compound	symmetry	case	method	remark	ionization potential [eV]	experimental value
hexagonal indium monotelluride	P63/mmc	nanosheet, number of layers: 2	LDA	-	5.29	-
HfZrSeS2O3	-	nanosheet	LDA	doubtful	5.43	-
rhombohedral ordered Ga0.8Al0.2P	R3m	(11-20)-oriented surface, thickness t = 3.8 Å	vdW-DF-cx	-	5.51	-
orthorhombic ordered Si0.5Sn0.5	Imm2	(010)-oriented surface, d_slab = 8.4 Å, hydrogen termination	LDA	-	4.27	-
bronze-phase titanium dioxide	-	(001)-oriented surface, thickness t = 6.3 Å	LDA	-	7.25	TiO2 (P42/mnm): ionisation energy = 7.36 eV (single crystal, (001) face, photoelectron spectroscopy)
wurtzite silicon carbide	-	(11-20)-oriented surface, d_slab = 9.2 Å, hydrogen termination	PBE+D3(BJ)	-	5.09	-
monoclinic ordered Mg0.5Zn0.5Cl2	C2/m	nanosheet, 1L nanosheet	PBEsol+D3(BJ)	-	8.06	-
Mg2SnBr6	-	nanosheet	PBEsol+D3(BJ)	-	6.49	-
wurtzite aluminum nitride	P63mc	(10-10)-oriented surface, thickness t = 8.1 Å	LDA	-	5.85	AlN (P63mc): ionisation energy = 9.5 eV (air-exposed epitaxial film, unchanged after sputter and anneal, synchrotron ARUPS)
monoclinic InGaAlN3	P21	(001)-oriented surface, thickness t = 4.9 Å	PBE+D3	-	5.77	-
alpha-germanium selenide	Pnma	nanosheet, 1L nanosheet	rev-vdW-DF2	-	4.68	GeSe (orthorhombic (GeS-type, Pnma)): ionisation energy = 5.47 eV (photoemission)
InGa2Al2Sb5	Imm2	(100) surface, 4.5 Å film	GGA-PBE	-	4.95	-
orthorhombic palladium disulfide	-	nanosheet, number of layers: 2	rev-vdW-DF2	-	5.37	-
rhombohedral CdGePAs	R3m	(11-20)-oriented surface, thickness t = 4.1 Å	LDA	-	5.57	-
tetragonal YScN2	P4/mmm	(110)-oriented surface, thickness t = 16.5 Å	BLYP	-	3.01	-
monoclinic lanthanum yttrium oxide	P21/m	(010)-oriented surface, thickness t = 7.5 Å	rSCAN	-	4.42	-
MgS	P63mc	(10-10) surface, 6.9 Å film	PBE0@PBE	-	7.33	-
tetragonal ordered Sn0.5Si0.5O2	P-421m	(100)-oriented surface, thickness t = 8.9 Å	PBEsol+D3(BJ)	-	7.43	-
monoclinic TaReS4	Pm	nanosheet, number of layers: 3	optB86b-vdW	doubtful	5.41	-
monoclinic niobium oxide diiodide	C2	nanosheet, 1L nanosheet	LDA	-	5.45	-
wurtzite magnesium oxide	-	(11-20)-oriented surface, thickness t = 13.2 Å	LDA	-	6.00	MgO (Fm-3m): ionisation energy = 6.7 eV (MIES)
beta-gallium(II) sulfide	-	nanosheet, 1L nanosheet	rev-vdW-DF2	-	6.48	GaS (P63/mmc): ionisation energy = 6.5 eV (ultraviolet photoemission in ultrahigh vacuum)
orthorhombic Li2PdO2	Immm	(010)-oriented surface, thickness t = 3.8 Å	HSE06@PBE	-	5.16	-
rhombohedral ordered CsCl0.5Br0.5	R-3m	(10-10)-oriented surface, thickness t = 7.4 Å	HSE06@PBE	-	5.92	-